Simulation summary

PET-OMat-S (machine-learned potential) gives Sc5C3N (space group P6_3mc) a stiffness matrix element C44 of 59.28 GPa.

revPBE gives WV (space group Cmmm) ((001) plane strained biaxially by +2%, remaining dimensions unchanged) an electronic DOS g(EF) of 1.041 states/eV per atom, a ⟨vF⟩ of 4.377 10⁵ m/s, an energy relative to the unstrained structure of 19.44 meV atom⁻¹ and an average in-plane stress (tensile positive) of 9.744 GPa.

PBEsol+D3(BJ) predicts that wurtzite boron nitride has an average volume per atom of 5.9 Å³ per atom. In the lab, BN (F-43m) shows a volume of 5.91 Å³/atom (diffraction).

GGA-PBEsol gives Ge2Bi2Te5 (space group Cm) (-3% [010] uniaxial strain) a lattice constant a of 13.62 Å, a lattice constant b of 5.915 Å, a lattice constant c of 9.583 Å, a ρ_calc of 7.252 g/cm³, a mean NN distance of 2.856 Å and a distance from tellurium to the closest atom in its first coordination shell of 2.742 Å. When unstrained Ge2Bi2Te5 (trigonal, P-3m1) is measured, the density is 7.244 g/cm³ (from X-ray cell).

GGA-PBE gives Ti3HfO8 (space group C2/m) an average volume per atom of 11.2 Å³ per atom.

GGA-PBEsol gives chromium phosphide (space group P6_3/mmc) a density of electronic states g(E) within roughly 0.2 eV on either side of the Fermi level of 0.601 states/eV per atom and a ⟨vF⟩ of 3.571 10⁵ m/s.

HSE06@PBE gives rutile hafnium oxide (space group P4_2/mnm) (at p = 6 GPa) a calculated bandgap energy of 5.82 eV. When HfO2 (phase not stated) at ambient pressure is measured, the band gap is 5.5 eV.

GGA-PBE gives PbGeCSe (space group R3m) (at p = 2 GPa) an average volume per atom of 24.2 Å³ per atom.